Within r²SCAN+U+rVV10, MgNi3F8 [R-3m] is found to have a net moment of 0.50 μB per atom.

Br7GaSe [#7] was studied in r²SCAN+rVV10, where its volume equals 33.4 Å³ per atom. In the lab, it shows a volume of 33.69 Å³/atom (208 K, diffraction).

Within r2SCAN, HfMnSi [#129] is found to have a nearest neighbours (Mn–Si) of 2.46 Å and a nearest neighbours (Hf–Si) of 2.72 Å.

Within r2SCAN, MgPd6Y5 [#71] is found to have a width of hyperbolic range of 0.00 eV and a mean interband ε2 from 800 to 2500 nm of 27.

C6H14N2O9 [#15] was studied in r²SCAN+rVV10, where its hole mass (along b) equals 1.9 m_e.

Within r²SCAN shifted to the HSE06 gap, K2S6Tc3 [#15] is found to have a calculated onset above band gap of 0.11 eV, an onset of direct absorption at 10 per μm of 2.20 eV, a direct absorption at 589 nm of 6.2 per μm and an efficiency of an ideal solar cell 0.5 μm thick by direct absorption of 23.7 %.

Within r²SCAN+U, Ba2CuF14Fe2Mg [#15] is found to have a mean Bader basin volume (Ba) of 22.9 Å³, a mean Bader basin volume (Cu) of 9.0 Å³, a mean Bader basin volume (Mg) of 5.1 Å³, a mean Bader basin volume (Fe) of 7.2 Å³ and a mean Bader basin volume (F) of 13.4 Å³.

C12H22CdN4O14 [P-1] was studied in r²SCAN+rVV10, where its nearest neighbours (H–O) equals 0.97 Å, its nearest neighbours (N–H) equals 1.04 Å, its nearest neighbours (H–C) equals 1.09 Å, its nearest neighbours (C–O) equals 1.23 Å, its nearest neighbours (N–C) equals 1.33 Å and its nearest neighbours (Cd–O) equals 2.29 Å.

Within r2SCAN, Au4Mg5Sn [#123] is found to have an absorption of a small sphere in water (400 to 700 nm) of 10 μm²/μm³ and an absorption of a small sphere in water (700 to 1350 nm) of 1.4 μm²/μm³.

Within r2SCAN, Mg2Ni2Y5 [#64] is found to have a volume of 25.6 Å³ per atom.

Within r2SCAN, InIrSr2 [#38] is found to have a plasma frequency of 2.99 eV, a rms Fermi velocity of 4.80 ×10⁵ m/s, a resistivity times mean free path of 28.5 ×10⁻¹⁶ Ω m², a lowest plasma frequency of 2.06 eV, a highest plasma frequency of 3.64 eV and a resistivity times mean free path along best axis of 21.0 ×10⁻¹⁶ Ω m².

Within r²SCAN+rVV10, Cl6InRbTl2 [#148] is found to have a field gradient Vzz (Rb) of 4.29 ×10²¹ V/m², a field gradient's asymmetry (Rb) of 0.00, a quadrupole coupling size (Rb) of 13.9 MHz, a highest NQR line (Rb) of 6.93 MHz, a field gradient Vzz (Tl) of 1.30 ×10²¹ V/m² and a field gradient's asymmetry (Tl) of 0.00.